Simulation summary

compound	symmetry	system	theory	remark	result	experiment
VAg2PO6	C2/m	P = 2 GPa	DFT-PBEsol	-	volume 11.7 Å³ per atom	VAg2PO6 (C2/m) at ambient pressure: volume = 12.33 Å³/atom (diffraction)
IrAl7	Cmmm	-	HISS	-	computed band gap 0.00 eV	-
ordered Mg0.2Zn0.8Se	I-4m2	-	vdW-DF2	-	volume 26.1 Å³ per atom	-
Li2H6PtO6	P-3	-	MACE-MPA-0+D3(BJ) (machine-learned potential)	-	volume 7.4 Å³ per atom	-
AlGaSe3	R32	-	DFT (r2SCAN)	-	mean electron effective mass 0.06 electron masses	-
Mg3BN3 (magnesium boronitride)	P4/mmm	P4/mmm symmetry prior to optimization	hybrid DFT (HSE06)	doubtful: it includes the strain energy of another functional's geometry	formation energy -0.89 eV per atom	-
AlGa5As4Sb2	P3m1	-	revTPSS	doubtful: it includes the strain energy of another functional's geometry	formation energy -0.21 eV per atom	-
GaNbO4 (gallium orthoniobate)	F-43m	-	SevenNet-0 (machine-learned potential)	-	bulk modulus 81 GPa	-
Ga3IrCa	I4mm	-	r2SCAN+SOC	-	formation energy -0.55 eV per atom	-
In2AgBa	R3m	-	DFT (r2SCAN)	-	volume 31.2 Å³ per atom	-
CO2	C2	-	N12	-	computed band gap 7.95 eV	-
Pb2Cs2O3	R-3m	-	GAM	-	mean electron effective mass 0.28 electron masses	-
AlNaAsH	P63mc	-	hybrid DFT (HSE06)	-	computed smallest direct gap 3.350 eV	-
half-Heusler PtTiGe	-	(001)-plane biaxial strain: -0.8%	mBEEF	-	energy relative to the unstrained cell 1.573 meV/atom; mean in-plane stress, positive in tension -1.761 GPa	-
Ga2AlMo3Sb3	Fmm2	(100)-plane biaxial strain: -1.6%	WC	-	density of states within about 0.2 eV of the Fermi level 0.137 states/eV per atom	-
Sn3PbTe4	Cmmm	-	DFT (r2SCAN)	-	formation energy -0.32 eV per atom	-
InTaO4	Cmmm	+4.5% shear strain between [010] and [100]	r2SCAN+D3(BJ)-ATM	without LO-TO splitting	highest zone-center phonon frequency 815 cm⁻¹	unstrained InTaO4 (P2/c): highest zone-centre phonon = 829 cm⁻¹ (powder, Raman scattering)
LiYS2	I41/amd	-0.8% biaxial strain in the (001) plane	DFT (LDA)	-	computed band gap 1.68 eV	-
ordered Cd0.5Hg0.5S0.5Te0.5	Pmm2	(001)-plane biaxial strain: +0.8%	Stillinger-Weber (force field)	-	volume 29.2 Å³ per atom	-
In2Co2LaB	P4/mmm	-	PET-OMat-S (machine-learned potential)	-	elastic constant C44 69.41 GPa; Poisson's ratio (Hill average) 0.266; longitudinal speed of sound in a polycrystal 4.718 km/s; transverse speed of sound in a polycrystal 2.663 km/s; elastic Debye temperature 339.2 K	-
GaIn2AsSb2	P3m1	(0001) biaxial strain, ε∥ = +1.5%, ε⊥ = 0	SevenNet-0+D3(BJ) (machine-learned potential)	-	energy relative to the unstrained cell 3.938 meV/atom; mean in-plane stress, positive in tension 1.322 GPa	-
Tl4As3Bi	P-43m	-	LAK	-	density of states within about 0.2 eV of the Fermi level 0.123 states/eV per atom	-
CuLa2CaSr	P4/mmm	-	hybrid DFT (HSE06)	-	lowest optical phonon at the zone centre (negative if imaginary) 42.76 cm⁻¹	-
Hf4CN3	P-3m1	on the lattice of Nb4CN3	DFT (r2SCAN)	-	resistivity from phonons at 300 K (in the basal plane) 23.77 μΩ cm; resistivity from phonons at 300 K (along c) 11.88 μΩ cm; electron-phonon coupling constant λ 0.439; electrons' mean free path at 300 K 7.860 nm	-